Computed values

When AgInAu2Sn [P3m1] (+1.2% biaxial strain in the (10-10) plane) is calculated with PBE, the density of states N(E) averaged over approximately EF ± 0.2 eV is 0.357 states/eV per atom and the mean in-plane normal stress in the tension-positive convention is 0.390 GPa. When unstrained RbBr (Fm-3m) is measured, the optical gap is 6.6 eV (lowest absorption peak). We ran GW (G0W0@PBEsol) on RbBr [Fm-3m, No. 225] (keeping the KBr lattice) and found that its calculated bandgap is 7.09 eV. When GeBi₂Sb₂Te₇ [P3m1, No. 156] is calculated with rev-vdW-DF2, the calculated bandgap is 0.25 eV. When Ge₃Si [C2/m, No. 12] (+3% [001] uniaxial strain) is calculated with Tersoff (force field), the lowest ω_opt(Γ) (< 0 if imaginary) is 110.8 cm-1. In the lab, ZnCr2O4 (cubic normal spinel, Fd-3m) shows a highest zone-centre phonon of 684 cm⁻¹ (powder, 300 K, Raman). When ZnCr2O4 [I41/amd] is calculated with PBEsol (remark: without LO-TO splitting), the ω_max(Γ) is 668 cm-1. When NiAs-type NiBi [P63/mmc] is calculated with PBE, the volume is 19.9 Å3/atom. We ran PET-OMAD-S (machine-learned potential) on NbZr3O8 [P-4m2] (-1% biaxial strain in the (001) plane) and found that its volume is 10.7 Å3/atom. When SnSi₄Ge₅ [Cm, No. 8] (-1% [001] uniaxial strain) is calculated with PBEsol (remark: doubtful: the gap is so narrow that the bands may be inverted), the reciprocal of the direction-averaged inverse hole effective mass is 0.126 m0. We ran PBEsol on YCrO3 [Pnma] (+2.4% shear strain between [100] and [001]) (remark: not the ground state) and found that its average distance from each atom to its closest neighbor is 2.022 Å, its minimum first-shell distance around O is 1.964 Å and its maximum first-shell O–neighbour separation r_max is 2.281 Å. When SnGeO₃ [C2/m, No. 12] (under biaxial strain of -1.5% in the (001) plane) is calculated with PET-OMat-S+D3(BJ) (machine-learned potential), the volume is 13.2 Å3/atom. When PbSiO₄ [P2₁, No. 4] is calculated with r2SCAN (remark: doubtful), the reciprocal of the direction-averaged inverse hole effective mass is 6.364 m0. We ran PBE on cubic TiSnO₃ [Pm-3m, No. 221] and found that its volume is 12.3 Å3/atom. When SnSi₃O₈ [C2/m, No. 12] (+1% [010] uniaxial strain) is calculated with HSE06@PBE, the calculated bandgap is 4.92 eV. When CdCaSi₂O₆ [C2/c, No. 15] (keeping the CaZnSi₂O₆ lattice) is calculated with PBE0, the calculated min. direct gap is 6.829 eV. When PtCu4 [Immm] (+0.8% biaxial strain in the (001) plane) is calculated with MACE-MPA-0 (machine-learned potential), the strain energy per atom is 1.154 meV atom⁻¹ and the mean in-plane normal stress in the tension-positive convention is 1.791 GPa. We ran PBE on Pt₃PdGeSi₃ [Pm, No. 6] and found that its volume is 15.6 Å3/atom. We ran revPBE on Pb3ZrTi2O9 [Cmmm] and found that its enthalpy of formation is -2.28 eV/atom. When double perovskite ReSr₂LiO₆ [Fm-3m, No. 225] (+1% [111] uniaxial strain) is calculated with PBEsol (remark: doubtful), the reciprocal of the direction-averaged inverse hole effective mass is 1.597 m0. When Pb₄HgPd [I422, No. 97] is calculated with PBE, the bulk modulus is 52 GPa. We ran MACE-MPA-0 (machine-learned potential) on Pd₂Pt₂SiGe₃ [Pm, No. 6] and found that its bulk modulus is 137 GPa. We ran PBE on CaLuAl4Ge4 [P2/m] and found that its density is 4.836 g/cm^3, its average distance from each atom to its closest neighbor is 2.632 Å, its length of lattice vector a is 6.753 Å, its b-axis length is 4.224 Å, its lattice parameter c is 7.383 Å and its β angle of the conventional unit cell is 90.13 °. When MgZn3O4 [P3m1] (-1.5% biaxial strain in the (10-10) plane, other dimensions held) is calculated with PBEsol, the reciprocal of the direction-averaged inverse hole effective mass is 0.696 m0, the strain energy per atom is 5.557 meV atom⁻¹ and the mean in-plane normal stress in the tension-positive convention is -4.799 GPa. We ran PBEsol on CoFeCeGe₂ [I-4m2, No. 119] and found that its volume is 15.8 Å3/atom. We ran PBE on Sc₃GaN₄ [Pmm2, No. 25] (at 8 GPa) (remark: without LO-TO splitting) and found that its ω_max(Γ) is 681 cm-1. When Al₃NP₂ [I-4m2, No. 119] is calculated with PBE, the ΘD (elastic) is 603.8 K. When TaCrS₄ [P-6m2, No. 187] is calculated with LDA (remark: doubtful: it includes the strain energy of another functional's geometry), the enthalpy of formation is -0.99 eV/atom. We ran Stillinger-Weber (force field) on Zn4SSe2Te [Ama2] and found that its arithmetic mean of the Voigt and Reuss shear moduli is 33.11 GPa, its polycrystalline Young's modulus (Hill) is 86.65 GPa, its frequency of the highest optical mode at Γ in the computed cell is 421.4 cm-1 and its ΔE relative to the I-4 configuration is 2.758 meV atom⁻¹. We ran PBE+D3(BJ) on H₂Sb₂HfO₆ [P-3m1, No. 164] (at 6 GPa) and found that its volume is 11.9 Å3/atom. We ran r2SCAN on Ga4P3Sb [Cm] (remark: without LO-TO splitting) and found that its ω_max(Γ) is 376 cm-1. When NiIrGeSi [Pm, No. 6] (keeping the CoNiGeSi lattice) is calculated with PBE, the density of states N(E) averaged over approximately EF ± 0.2 eV is 0.394 states/eV per atom. When B2 RuAl [Pm-3m] (+3% biaxial strain in the (001) plane, other dimensions held) is calculated with PBE, the lowest ω_opt(Γ) (< 0 if imaginary) is 271.4 cm-1. We ran rigid-ion Morse (force field) on CaSr₂O₃ [P-3m1, No. 164] (under biaxial strain of +1.2% in the (0001) plane) (remark: without LO-TO splitting) and found that its ω_max(Γ) is 496 cm-1.